{"compound": "In2Li3", "space_group": "#166", "system": "+4.5% shear strain between [1-100] and [0001]", "method": "DFT-PBEsol", "electron-phonon mass enhancement parameter λ": 0.319, "mean free path of electrons at 300 K [nm]": 14.66}
{"compound": "wurtzite SZn", "space_group": "#186", "system": "+3% biaxial strain in the (0001) plane, other dimensions held", "method": "DFT-PBEsol", "E(ε) − E(0) [meV atom⁻¹]": 16.46, "average in-plane stress (tensile positive) [GPa]": 4.944}
{"compound": "AlH3", "space_group": "R-3c", "system": "at 20 GPa", "expt.": "AlH3 (R-3c) at ambient pressure: optical gap = 3.72 eV (powder, UV-vis diffuse reflectance absorption edge)", "method": "LDA (VWN)", "calculated VBM–CBM gap [eV]": 2.40}
{"compound": "PtCu3", "space_group": "Pm-3m", "system": "-1.2% uniaxial strain along [001]", "method": "DFT-PBEsol", "density ρ [g cm⁻³]": 13.00, "average nearest-neighbour interatomic distance [Å]": 2.585, "shortest bond length from Pt to its first coordination sphere [Å]": 2.585, "d_max from Pt to its first coordination shell [Å]": 2.607, "mean lateral strain ε_lat [%]": 0.524}
{"compound": "AgAl", "space_group": "P213", "system": "on the lattice of PdAl", "method": "DFT-PBEsol", "DOS near E_F (about ±0.2 eV) [states/eV per atom]": 0.241}
{"compound": "MgO4S", "space_group": "#82", "expt.": "MgO4S (Pnma): volume = 11.35 Å³/atom (diffraction)", "method": "DFT-PBEsol", "atomic volume [A^3/atom]": 17.3}
{"compound": "YGa2", "space_group": "P6/mmm", "expt.": "formation enthalpy = -204 kJ/mol (give or take 0.024, by direct synthesis calorimetry)", "method": "DFT-r2SCAN", "formation energy [eV atom⁻¹]": -0.79}
{"compound": "Li3Sb", "space_group": "Fm-3m", "method": "DFT-PBEsol", "remark": "doubtful", "static ε_r": 20.8}